DFT results

At the HSE06@PBE level, W substituting for Ta in BTaO4 (space group I41/amd) (1 in 6) shows a theoretical largest Eg near the Fermi energy of 2.856 eV, a theoretical electronic gap between occupied and empty levels of 2.213 eV, a total magnetic moment per cell of 1 Bohr magnetons and a largest on-site spin moment of 0.673 Bohr magnetons.

According to DFT-PBE, Sr-site Cs in cubic ordered Ba0.25Sr0.75F2 (space group No. 221) (1 in 6) has a theoretical largest Eg near the Fermi energy of 6.754 eV and a theoretical electronic gap between occupied and empty levels of 0.000 eV.

According to rVV10, Ga substituting for Sn in SnGeBr2I2 (space group P2/m) (1 in 4) has a theoretical largest Eg near the Fermi energy of 1.173 eV and a theoretical electronic gap between occupied and empty levels of 0.000 eV.

According to DFT-PBE, N-site Ge (next to 3 V) in rhombohedral Sb3V3N8 (space group No. 146) (1 in 16) has a theoretical largest Eg near the Fermi energy of 1.015 eV and a theoretical electronic gap between occupied and empty levels of 0.000 eV.

According to DFT-r2SCAN, tetragonal K3TaO8 (space group No. 121) has a theoretical largest Eg near the Fermi energy of 4.036 eV and a theoretical electronic gap between occupied and empty levels of 4.036 eV.

At the HSE06@PBE level, neutral interstitial Ge in hexagonal GeO2 (27-atom cell) shows a theoretical largest Eg near the Fermi energy of 3.446 eV and a theoretical electronic gap between occupied and empty levels of 3.446 eV. When undoped GeO2 (hexagonal, quartz type, P3121) is measured, the band gap is 6.6 eV.

At the PBE+D3(BJ) level, a neutral Al-on-Ga antisite in Li2GaAlTe4 (space group I-4) (32-atom cell) shows a theoretical largest Eg near the Fermi energy of 1.751 eV and a theoretical electronic gap between occupied and empty levels of 1.751 eV.

At the DFT (LDA) level, Ga substituting for Pb in tetragonal PbTiO3 (space group P4mm) (25% Ga) shows a theoretical largest Eg near the Fermi energy of 0.991 eV and a theoretical electronic gap between occupied and empty levels of 0.000 eV.

According to PBE0@PBE, Si3Ge3N8 (space group R3) has a theoretical largest Eg near the Fermi energy of 5.340 eV and a theoretical electronic gap between occupied and empty levels of 5.340 eV.

At the GFN1-xTB (tight binding) level, Ge-site In in tetragonal ordered Ge0.2Si0.8C (space group No. 82) (1 in 4) shows a theoretical largest Eg near the Fermi energy of 2.031 eV and a theoretical electronic gap between occupied and empty levels of 0.000 eV.

According to LAK, rhombohedral Y2O3 (space group No. 167) has a theoretical largest Eg near the Fermi energy of 5.090 eV and a theoretical electronic gap between occupied and empty levels of 5.090 eV. Measurements on Y2O3 (Ia-3) find a band gap of 5.6 eV (approximate).

According to DFT-PBEsol, orthorhombic Ca2SnO4 (space group No. 55) has a theoretical largest Eg near the Fermi energy of 2.629 eV and a theoretical electronic gap between occupied and empty levels of 2.629 eV. Measurements on it find a band gap of 5.05 eV.

According to HSE06@PBE, trigonal MgGeN2 (space group No. 156) has a theoretical largest Eg near the Fermi energy of 1.478 eV and a theoretical electronic gap between occupied and empty levels of 1.478 eV. Measurements on MgGeN2 (Pna21) find a band gap of 4.28 eV (film, optical transmittance).

According to DFT-PBE, Ga-site Cd in chalcopyrite CuGaSe2 (1 in 8) has a theoretical largest Eg near the Fermi energy of 0.531 eV and a theoretical electronic gap between occupied and empty levels of 0.000 eV. In the lab, undoped CuGaSe2 (chalcopyrite, I-42d) shows a band gap of 1.7 eV (298 K).

According to HSE03, a neutral Se monovacancy in orthorhombic CdHgSSe (space group No. 25) (32-atom cell) has a theoretical largest Eg near the Fermi energy of 1.403 eV and a theoretical electronic gap between occupied and empty levels of 1.403 eV.

According to WC, B substituting for Si (next to 4 N) in La2Si3N4O3 (space group P-421m) (16.7% B) has a theoretical largest Eg near the Fermi energy of 2.417 eV and a theoretical electronic gap between occupied and empty levels of 0.000 eV.

At the r²SCANh level, cubic TiO2 (space group No. 227) shows a theoretical largest Eg near the Fermi energy of 4.564 eV and a theoretical electronic gap between occupied and empty levels of 4.564 eV. Experimentally, TiO2 (phase not stated) has a band gap of 3.0 eV (298 K).

According to RPBE, trigonal ordered In0.5Ga0.5N (space group No. 156) has a theoretical largest Eg near the Fermi energy of 0.499 eV and a theoretical electronic gap between occupied and empty levels of 0.499 eV. In the lab, In0.5Ga0.5N (alloy, wurtzite, P63mc) shows a band gap of 1.75 eV (film, 295 K, optical absorption).

According to DFT-HSE06, zincblende BeSe has a theoretical largest Eg near the Fermi energy of 3.538 eV and a theoretical electronic gap between occupied and empty levels of 3.538 eV. In the lab, BeSe (F-43m) shows a band gap of 4.0 eV.

At the mBJ level, cubic CsRbAgSbCl6 (space group No. 216) shows a theoretical largest Eg near the Fermi energy of 2.149 eV and a theoretical electronic gap between occupied and empty levels of 2.149 eV.

According to DFT-HSE06, monoclinic BaSrTi2O6 (space group No. 8) has a theoretical largest Eg near the Fermi energy of 3.605 eV and a theoretical electronic gap between occupied and empty levels of 3.605 eV. As measured, Ba0.5Sr0.5TiO3 (alloy, Pm-3m) has an optical gap of 3.2 eV (film, spin-coated at 8000 rpm on Si(100), annealed 850 C, reflectance Tauc plot).

At the DFT-PBE level, a neutral Ga vacancy (site 4 of 5) in Ga5AlP6 (space group Pm) (24-atom cell) shows a theoretical largest Eg near the Fermi energy of 1.367 eV and a theoretical electronic gap between occupied and empty levels of 0.000 eV.

At the r²SCAN+D3(BJ) level, a neutral S antisite on the Se site in trigonal ordered WS1.75Se0.25 (space group No. 156) (48-atom cell) shows a theoretical largest Eg near the Fermi energy of 0.905 eV and a theoretical electronic gap between occupied and empty levels of 0.905 eV.

According to PBE+U, rhombohedral ordered Mg0.4Zn0.6O (space group No. 160) has a theoretical largest Eg near the Fermi energy of 1.426 eV and a theoretical electronic gap between occupied and empty levels of 1.426 eV. As measured, Mg0.4Zn0.6O (alloy, wurtzite, P63mc) has an optical gap of 4.35 eV (film, 298 K, approximate, excitonic absorption edge, barrier layers, optical transmittance).

According to DFT-r2SCAN, monoclinic Mg6As2BiSb (space group No. 5) has a theoretical largest Eg near the Fermi energy of 1.087 eV and a theoretical electronic gap between occupied and empty levels of 1.087 eV.

At the DFT-HSE06 level, AlP (space group Imm2) (under -1% of biaxial strain in the (110) plane) shows a theoretical largest Eg near the Fermi energy of 2.150 eV and a theoretical electronic gap between occupied and empty levels of 2.150 eV. When unstrained AlP (F-43m) is measured, the band gap is 2.5 eV (300 K).

At the DFT-HSE06 level, a neutral Y monovacancy (site 1 of 2) in monoclinic Y2Sc3InN6 (space group No. 8) (24-atom cell) shows a theoretical largest Eg near the Fermi energy of 1.382 eV, a theoretical electronic gap between occupied and empty levels of 0.000 eV, a total magnetic moment per cell of 2.999 Bohr magnetons and a largest on-site spin moment of 0.331 Bohr magnetons.

At the RPBE+D3 level, In-site Sn in tetragonal ordered In0.5Al0.5P (space group No. 115) (10% Sn) shows a theoretical largest Eg near the Fermi energy of 1.579 eV and a theoretical electronic gap between occupied and empty levels of 0.000 eV. Measurements on In0.5Al0.5P (zincblende random alloy, F-43m) find a smallest direct gap of 2.6 eV (film, low-temperature optical absorption).

At the DFT-HSE06 level, a neutral Cd monovacancy in wurtzite CdTe (space group No. 186) (36-atom cell) shows a theoretical largest Eg near the Fermi energy of 1.367 eV, a theoretical electronic gap between occupied and empty levels of 0.000 eV, a total magnetic moment per cell of 2 Bohr magnetons and a largest on-site spin moment of 0.168 Bohr magnetons. As measured, CdTe (P63mc) has a band gap of 1.47 eV (film, UV-Vis absorption).

According to DFT (LDA), Mo-site Ta (next to 6 Se) in trigonal ordered MoSe1.5Te0.5 (space group No. 156) (12.5% Ta) has a theoretical largest Eg near the Fermi energy of 0.480 eV and a theoretical electronic gap between occupied and empty levels of 0.000 eV. Experimentally, MoSe1.5Te0.5 (alloy, P63/mmc) has an optical gap of 1.42 eV (1 layer, photoluminescence peak).

According to HSE06@PBE, a neutral O monovacancy (site 4 of 4) in orthorhombic Sn2GeSiO8 (space group No. 35) (24-atom cell) has a theoretical largest Eg near the Fermi energy of 2.353 eV and a theoretical electronic gap between occupied and empty levels of 2.353 eV.

At the HSE06@PBE level, In2Al3P2As3 (space group R3m) shows a theoretical largest Eg near the Fermi energy of 1.663 eV and a theoretical electronic gap between occupied and empty levels of 1.663 eV.